When Li2O [P42/mnm] (started as P42/mnm) is calculated with PET-OMat-S (machine-learned potential), the E − E(Fm-3m) is 50.77 meV atom⁻¹. We ran r2SCAN+rVV10 on NiSi2 [I4/mcm] and found that its average DOS within approximately ±0.2 eV of the Fermi level is 0.246 states/eV per atom. We ran optPBE-vdW on NiPt2Zr [P4/mmm] and found that its mean atomic volume is 15.7 Å³ per atom. We ran SevenNet-l3i5+D3(BJ) (machine-learned potential) on RuLaBa2O6 [P-1] (remark: not the ground state) and found that its E_f is -2.45 eV atom⁻¹. When TaCaN2 [R-3m] is calculated with GGA-PBEsol, the lowest optical phonon frequency at Γ (imaginary shown as negative) is 166.0 cm-1. When InTi3C2 MAX phase is calculated with GGA-PBEsol, the mean atomic volume is 13.1 Å³ per atom. We ran SevenNet-0 (machine-learned potential) on CuSc2O4 [P4/ncc] (remark: not the ground state) and found that its B_0 is 137 GPa. When rock-salt CsF [Fm-3m] (uniaxial strain ε = +0.8% along [001]) is calculated with GGA-PBEsol, the average electron effective mass is 0.40 m₀. When ZrLuYP3 [Cmcm] is calculated with PET-OMat-S (machine-learned potential), the E_f is -1.53 eV atom⁻¹. When CrNb8 [I4/mmm] is calculated with SevenNet-0 (machine-learned potential), the lowest optical phonon frequency at Γ (imaginary shown as negative) is 40.06 cm-1. When orthorhombic SnS [Pnma] (biaxially strained by +2.4% in the (010) plane) is calculated with r²SCAN, the mean atomic volume is 26.5 Å³ per atom. When unstrained SnS (Pnma) is measured, the volume is 24.19 Å³/atom (diffraction). We ran r2SCAN-L on Hf3TiP4 [P3m1] (at 5 GPa) and found that its mean atomic volume is 16.8 Å³ per atom.